Ti₂CuAl₃ (Cm)
functional: PBEsol
density of states within about 0.4 eV of the Fermi level: 0.715 states/eV per atom

BN (P6̄m2), sheet, 2 ML
functional: rSCAN
remark: doubtful
ionization energy: 6.14 eV

NaLiCl2 (P4/mmm)
functional: LDA
elastic Debye temperature: 389.1 K

HfZrO₄ (Pmmn), (100) surface plane, slab thickness = 5.4 Å
functional: PBE0@PBE
calculated smallest direct gap: 5.062 eV

GaAlNAs (P3m1), (11-20) surface, 5.4 Å film
functional: PBE
calculated smallest direct gap: 0.868 eV

FeGa₃ (P4₂/mnm), (001) surface plane, slab thickness = 6.6 Å
functional: PBE
remark: doubtful
mean distance to the nearest neighbour: 2.407 Å
distance between the film's outermost nuclei: 6.299 Å
shortest distance between two atoms: 2.294 Å

In2Ga3AlP6 (P1)
functional: PBE
calculated widest gap near the Fermi level: 1.029 eV
calculated gap between filled and empty levels: 1.029 eV

Ni₂TlS₂ (I4/mmm), (100) surface plane, slab thickness = 7.4 Å
functional: r2SCAN
work function: 4.65 eV

In4TeSe2S (Pm), sheet, 1 layer
functional: LDA
remark: doubtful
ionization energy: 6.06 eV

MnCo₃ (Pmmm)
functional: PET-OMat-S (machine-learned potential)
formation energy: 0.05 eV/atom

HfTa₂ZrSi₄ (Pmm2), Nb substituting for Ta (site 1 of 2), doped with 25% Nb, biaxially strained by +2% in the (001) plane ({10-10} in parent hexagonal indices)
functional: LDA
density of states within about 0.4 eV of the Fermi level: 0.498 states/eV per atom

SnSi₂Ge₃ (P3m1), neutral Sn antisite on the Ge site (site 1 of 6), 48-atom supercell
functional: PBE0
remark: doubtful
calculated widest gap near the Fermi level: 0.263 eV
calculated gap between filled and empty levels: 0.263 eV

α-SnSe, sheet, 2 ML
functional: r²SCAN+rVV10
electron affinity: 3.50 eV
measured: SnSe (orthorhombic (GeS-type, Pnma)): electron affinity 4.03 eV ((100) face, photoemission plus optical absorption)

rutile HfO₂, (100) surface plane, slab thickness = 12.1 Å
functional: HSE06@PBE
calculated smallest direct gap: 5.825 eV
measured: bulk HfO2 (phase not stated): smallest direct gap 5.9 eV

RhPbBi (Ima2), (010) surface plane, slab thickness = 13.4 Å
functional: revPBE
density of states within about 0.2 eV of the Fermi level: 0.562 states/eV per atom

Mo₄Se₅S₃, sheet
functional: PBE
remark: doubtful
ionization energy: 5.39 eV

MgZrInC (P6̄m2), B substituting for C, site fraction 1/8
functional: LDA
remark: doubtful: the cell isn't fully relaxed
density of states within about 0.4 eV of the Fermi level: 0.322 states/eV per atom

In3Ga2P2As3 (R3m), (11-20) surface, 4.1 Å film
functional: PBEsol
surface energy: 0.52 J/m2

Ni₂MnGa (I4/mmm), (100) surface plane, slab thickness = 7.5 Å
functional: PBEsol
net magnetic moment: 1.06 μB/atom

hcp Al, (101̄0) surface plane, slab thickness = 19.7 Å
functional: PBEsol
surface energy: 0.95 J/m2
measured: Al (Fm-3m): mean surface energy 0.98 J/m²

GaBSb2 (P3m1)
functional: PBEsol
density of states within about 0.2 eV of the Fermi level: 0.104 states/eV per atom

Li₂PdO₂ (Immm), (010) surface plane, slab thickness = 7.6 Å
functional: PBEsol
electron affinity: 3.33 eV

Hg₂Zn₂S₃Se (P3m1), neutral Se antisite on the Hg site (next to 3 S and 1 Se), 32-atom supercell
functional: PBEsol
net spin moment of the cell: 2 μB
largest spin moment on one atom: 0.454 μB

Cd₂NF (R3̄m), (112̄0) surface plane, slab thickness = 5.2 Å
functional: AM05
surface energy: 1.18 J/m2